formula & space group & case & method & cell volume per atom [Å³ per atom] & measured \\
\hline
Ce$_{2}$O$_{6}$Zr & #164 & - & MACE-MPA-0 (machine-learned potential) & 13 & - \\
CdHgTe$_{4}$Zn$_{2}$ & #6 & biaxially strained by -1.2% in the (001) plane & Stillinger-Weber (force field) & 31 & - \\
orthorhombic MoO$_{3}$Sr & - & [001] axis strained uniaxially by +1.5% & r²SCAN & 13 & - \\
CuAlBr4 & I-4 & - & B1WC & 29 & CuAlBr4 (P-42c): volume 29.04 Å³/atom (293 K, diffraction) \\
stannite Cu$_{2}$GeSe$_{4}$Zn & #121 & [110] axis strained uniaxially by +3% & GGA-PBEsol & 22 & unstrained Cu2GeSe4Zn (I-42m): volume 21.73 Å³/atom (diffraction) \\
LaAgTiO4 & P4/nmm & at 3 GPa & GGA-PBEsol & 13 & LaAgTiO4 (P4/nmm) at ambient pressure: volume 13.31 Å³/atom (diffraction) \\
Pd$_{2}$Si$_{3}$TiZr$_{2}$ & #36 & - & GGA-PBEsol & 16 & - \\
CaIn$_{2}$Te$_{4}$ & #97 & - & r²SCAN & 35 & - \\